formula	space group	system	theory	remark	result	experimental value
MgZrSc$_{2}$	Pmm2	-	GGA-PBEsol	-	resistivity at 300 K 79 μΩ cm	-
Nb$_{4}$C$_{3}$	C2/m	-	r²SCAN	-	mean distance from the Nb site to its first shell of neighbours 2.214 Å	-
TiMg$_{2}$O$_{4}$	C2/m	-	CAM-B3LYP	-	calculated smallest direct gap 7.501 eV	-
K2NiF4-type SnBa$_{2}$O$_{4}$	-	(001) plane strained biaxially by +1.6%, remaining dimensions unchanged	r²SCAN	without LO-TO splitting	top optical phonon 547 cm⁻¹	-
BaSn2Te3	C2/c	-	GGA-PBEsol	-	mean electron mass 0.30 electron masses	-
C15 Cr$_{2}$Zr	Fd$\bar{3}$m	-	RPA@r²SCAN	-	energy of formation -0.1 eV per atom	-
TaSi$_{2}$C$_{3}$	P6$_{3}$mc	-	MACE-MPA-0 (machine-learned potential)	without LO-TO splitting	top optical phonon 743 cm⁻¹	-
Cd$_{5}$Se$_{4}$Te	R3m	-	r²SCAN	-	lowest optical phonon at the zone centre (negative if imaginary) 22.07 cm⁻¹; mean lattice thermal conductivity at 300 K 4.834 W/(m K); lattice thermal conductivity across the c axis at 300 K 5.051 W/(m K); lattice thermal conductivity along the c axis at 300 K 4.401 W/(m K); mean lattice thermal conductivity at 300 K with a single isotope of each element 4.916 W/(m K)	-
Ga2Al3P3N2	R3m	-	r²SCAN	-	volume 16 Å³ per atom	-
BeZnGe2As4	I-4	+1% uniaxial strain along [110]	SevenNet-l3i5+D3(BJ) (machine-learned potential)	without LO-TO splitting	top optical phonon 512 cm⁻¹	-
AlB2-type CrB$_{2}$	-	(11$\bar{2}$0)-plane biaxial strain: +0.75%	SOGGA	-	volume 7 Å³ per atom	unstrained CrB2 (P6/mmm): volume 7.82 Å³/atom (diffraction)
Ga5BP6	Pmm2	-	PET-OMAD-S+D3(BJ) (machine-learned potential)	without LO-TO splitting	top optical phonon 679 cm⁻¹	-
Al3NPAs	Imm2	+0.5% uniaxial strain along [010]	r²SCAN	-	longest distance from N to its first shell of neighbours 2.035 Å; mean transverse strain -0.152 %	-
Mg$_{2}$SiGeO$_{6}$	C2/m	-	rigid-ion Morse (force field)	-	shear modulus (Hill average) 71.95 GPa; Young's modulus (Hill average) 193.1 GPa; highest zone-centre vibration of the computed cell 877.2 cm⁻¹; energy of mixing from MgSiO3 and MgGeO3 in the Cmcm structure 4.550 meV/atom; Poisson's ratio (Hill average) 0.342; longitudinal speed of sound in a polycrystal 8.153 km/s	-
PtV$_{3}$N	Pmmm	-	GGA-PBEsol	without LO-TO splitting	top optical phonon 737 cm⁻¹	-
Sc3Zn2Ge	P-3m1	-	HSE	without LO-TO splitting	top optical phonon 254 cm⁻¹	-
IrErSi$_{3}$	I4mm	-	PBEsol+U+SOC	-	density of states within about 0.2 eV of the Fermi level 0.449 states/eV per atom; largest spin moment on one atom 2.798 μB; largest orbital moment on one atom, in size 3.949 μB	-
Ge6S5Se	P-3m1	-	HSE	-	lowest optical phonon at the zone centre (negative if imaginary) -141.2 cm⁻¹	-
PbAl$_{2}$Br$_{6}$	R3	-	r²SCAN+D3(BJ)	-	lowest optical phonon at the zone centre (negative if imaginary) 24.12 cm⁻¹	-
HgPb$_{4}$SSe$_{4}$	R3m	-	GGA-PBEsol	-	mean electron mass 0.13 electron masses	-
Ca$_{5}$SrP$_{3}$At$_{3}$	Cm	-	r²SCAN	-	static permittivity 12	-
In$_{2}$SbAsS$_{6}$	Pmn2$_{1}$	-	r²SCAN	-	transverse speed of sound in a polycrystal 1.659 km/s; elastic Debye temperature 189.3 K	-
GaNi$_{4}$Lu	F$\bar{4}$3m	-	r²SCAN+rVV10	-	volume 13 Å³ per atom	-
InSb	P2$_{1}$/m	-	PET-OMat-S (machine-learned potential)	-	volume 28 Å³ per atom	InSb (F-43m): volume 34.12 Å³/atom (diffraction)
MgCdZnSe2S	P1	-	HISS	-	volume 24 Å³ per atom	-
Ga$_{2}$In$_{3}$P$_{4}$Sb	Cm	-	HSE	-	energy of formation -0.3 eV per atom	-
CdPb$_{4}$STe$_{4}$	R$\bar{3}$m	+3% axial strain in the [1$\bar{1}$00] direction	GGA-PBEsol	without LO-TO splitting	top optical phonon 183 cm⁻¹	-
SiGeO4	Pnc2	-	HSE06+BSE	-	refractive index at 589 nm with excitons 1.892	-
CsRhS2	R-3m	-	r²SCAN	-	density 5.536 g/cm³; mean distance to the nearest neighbour 2.667 Å; lattice constant a 3.749 Å; lattice constant c 22.17 Å; mean distance from the Cs site to its 6 nearest neighbours 3.373 Å	-
InIr$_{2}$Y$_{2}$	Immm	(100) plane strained biaxially by +3%, remaining dimensions unchanged	optB88-vdW	-	density of states within about 0.2 eV of the Fermi level 0.744 states/eV per atom	-
ZrO2	P42/nmc	-1% uniaxial strain along [001]	GGA-PBEsol	-	lowest optical phonon at the zone centre (negative if imaginary) 125.2 cm⁻¹; mean lattice thermal conductivity at 300 K 6.143 W/(m K); lattice thermal conductivity across the c axis at 300 K 6.840 W/(m K); lattice thermal conductivity along the c axis at 300 K 4.750 W/(m K); mean lattice thermal conductivity at 300 K with a single isotope of each element 6.167 W/(m K)	unstrained ZrO2 (P42/nmc): thermal conductivity 2.3 W/(m K) (TZP ceramic); unstrained ZrO2 (tetragonal (Y-TZP), P42/nmc): thermal conductivity 3 W/(m K) (ceramic, yttria-stabilised); unstrained ZrO2 (tetragonal, P42/nmc): thermal conductivity 2.5 W/(m K) (ceramic, 293 K, Y2O3-stabilised (Y-TZP))
Zn$_{2}$Sn$_{4}$S$_{3}$Se$_{3}$	P3m1	-	GGA-PBEsol	-	volume 29 Å³ per atom	-